Simulation summary

At the r2SCAN level, In$_{3}$GaP$_{4}$ (P$\bar{4}$3m) shows a density of 4.60 g/cm³, an energy above competing phases of 19 meV/atom and a cohesive energy of 3.34 eV/atom. According to r2SCAN, perovskite KNiF3 (Pm-3m) has a computed band gap of 3.2 eV. Measurements on it find a band gap of 6.2 eV (cubic perovskite, approximate value). At the r2SCAN level, KPdF$_{3}$ (R$\bar{3}$c) shows a density of 4.41 g/cm³, an energy above competing phases of -25 meV/atom and a cohesive energy of 3.64 eV/atom. Experimentally, KPdF3 (orthorhombic, GdFeO3 type, Pnma) has a density of 4.4 g/cm³ (calculated from X-ray cell). According to dynamics in feram, rhombohedral perovskite cesium tribromogermanate (kelvin: 350) has a Curie temperature in feram of 83 K and a polarisation at 350 K in feram of 0.0 μC/cm². At the HSE06 level, rhombohedral CsGeCl3 (R3m) shows a lattice constant of the cubic crystal in HSE06 of 5.309 Å, a lowest polar frequency in HSE06 of -163 cm⁻¹, negative if imaginary, a depth of the deepest polar well in HSE06 of 199.4 meV per formula unit, a polarisation at the well's bottom in HSE06 of 33.5 μC/cm² and a polar mode's effective charge in HSE06 of 6.79 e. According to r2SCAN, rock-salt EuS (Fm-3m) has an energy of formation of -2.5 eV/atom. Experimentally, it has a formation enthalpy of -443.5 kJ/mol, or -2.298 eV/atom (rock-salt, 298 K). According to linear response in PBEsol with spin-orbit coupling, fcc elemental lead (mu star: 0.09) has an electron-phonon coupling λ with spin-orbit coupling of 1.57. At the FDTD level, cubic SrVO3 (Pm-3m) (wavelength: 1064, diameter: 100, height: 30) shows an absorption efficiency at 1064 nm of 2.72, a wavelength of the disc's resonance of 1144 nm and a disc's absorption efficiency at its resonance of 5.95. At the r²SCAN, against HSE06's band edges level, N on O's site in wurtzite ZnO (P63mc) shows a defect's donor level, below the conduction-band bottom of 1.72 eV, a defect's acceptor level, above the valence-band top of 1.67 eV and a defect's deepest level, from the nearer band edge of 0.86 eV. At the PBEsol+DMFT level, NaMoO$_{3}$ (Pm$\bar{3}$m) (u: 3.7, j: 0.29, wavelength: 1064) shows a free electrons' plasma energy by DMFT of 4.41 eV, a plasma edge by DMFT of 1.82 eV, a ε1 at 1064 nm by DMFT of -9.5 and a ε2 at 1064 nm by DMFT of 1.8. At the py-sc-fermi level, beta-gallium sesquioxide (density: 18, kelvin: 300, masses: electron 0.26 hole 7.56) shows a log10 of the free holes per cm³ at 300 K of 2.7. According to r2SCAN, Mg$_{3}$ZnO$_{4}$ (Pm$\bar{3}$m) has a density of 4.46 g/cm³, an energy above competing phases of 22 meV/atom and a cohesive energy of 4.86 eV/atom. At the r²SCAN+rVV10 level, POCl$_{2}$F (P2$_{1}$/c) shows a volume of 21 Å³/atom. According to r²SCAN+rVV10, RbNa$_{2}$Bi (Fm$\bar{3}$m) has a density of 4.50 g/cm³, an energy above competing phases of -5 meV/atom and a cohesive energy of 1.92 eV/atom. According to r²SCAN+rVV10, LiCdSb (F$\bar{4}$3m) has a volume of 24 Å³/atom. According to r2SCAN, MgZnS$_{2}$ (R3m) has a computed band gap of 3.0 eV. According to r2SCAN, zinc-blende ZnS (F$\bar{4}$3m) has an energy of formation of -1.0 eV/atom. As measured, it has a formation enthalpy of -202.9 kJ/mol (sphalerite, 298 K). At the r²SCAN+rVV10 level, zinc-blende InAs (F-43m) shows an energy of formation of -0.4 eV/atom. In experiments on InAs (F-43m), the formation enthalpy is -58.6 kJ/mol (298 K). At the r2SCAN level, CsGeI3 (R3m) shows a net moment of 0.0 μB/atom. At the r2SCAN level, rhombohedral La2NiMnO6 (R-3) shows a largest atomic moment of 2.63 μB, a magnetisation of 0.50 T and a lead of parallel spins over the best other order of 28 meV per magnetic atom. When La2NiMnO6 (B-site ordered monoclinic double perovskite, P21/c) is measured, the saturation moment per atom is 0.425 μB (ceramic, 10 K, SQUID-VSM magnetometry). When La2NiMnO6 (double perovskite) is measured, the ordered moment is 3 μB (ceramic, for Mn, neutron diffraction). According to r2SCAN, cubic perovskite RbPdF$_{3}$ has a volume of 16 Å³/atom. At the r2SCAN level, LiMnPO$_{4}$ (lithium manganese(II) phosphate) (Pna2$_{1}$) shows a volume of 13 Å³/atom. Experiment gives LiMnPO4 (Pnma) a volume of 10.81 Å³/atom (diffraction). According to a simulation of the tandem cell, In2GaP3 (Imm2) (thickness: 1500, lifetime: 10) has a fill factor of the top cell of 87 %. At the r2SCAN level, cubic perovskite SrNbO3 (Pm-3m) shows an energy of formation of -3.1 eV/atom.